## beta-SnAg8Se6
DFT (r2SCAN) results
remark: it relaxed far from the starting structure
cohesive energy: 2.97 eV per atom

## body-centered tetragonal In
vdW-DF2 results
orientation-averaged shear modulus G: 2.35 GPa
isotropic Young's modulus: 6.77 GPa
Poisson's ratio of a randomly oriented polycrystal: 0.443
elastic constant C11: 31.0 GPa
elastic constant C12: 14.5 GPa
elastic constant C13: 18.1 GPa
expt.: shear modulus = 3.68 GPa (A6), Young's modulus = 10.8 GPa (in tension), Poisson's ratio = 0.45 (polycrystal, ultrasonic pulse-echo), C11 = 45.35 GPa (tetragonal, single crystal, 300 K, adiabatic), C12 = 39.44 GPa (tetragonal), C13 = 41.2 GPa (tetragonal, single crystal)

## NH4Cl (P-43m)
DFT (PBE) results
length of lattice vector a: 3.884 Å

## rhombohedral Bi2Te3 (R-3m), on the r2SCAN+rVV10 structure
r2SCAN+rVV10 with independent particles and r2SCAN+rVV10's gap results
high-frequency dielectric constant: 26.5
expt.: electronic permittivity = 85 (single crystal, in the basal plane, infrared optics)

## tetragonal MoSrO4
PBE+D3 results
top Γ-point phonon frequency ν_max with the long-range dipole-dipole (LO-TO) correction: 893 cm-1

## γ-PbCsI3 (Pnma)
r2SCAN+D3 results
ΔE_f: -1.18 eV per atom
expt.: formation enthalpy = -538.9 kJ/mol (solution calorimetry in DMSO)

## vacancy-ordered double perovskite Rb2TeBr6, geometry from r2SCAN plus rVV10 nonlocal correlation
G₀W₀@r2SCAN results
calculated minimum vertical gap between the valence and conduction bands: 3.72 eV

## layered perovskite Ti2La2O7 (P2_1)
rVV10 results
ΔE_f: -3.56 eV per atom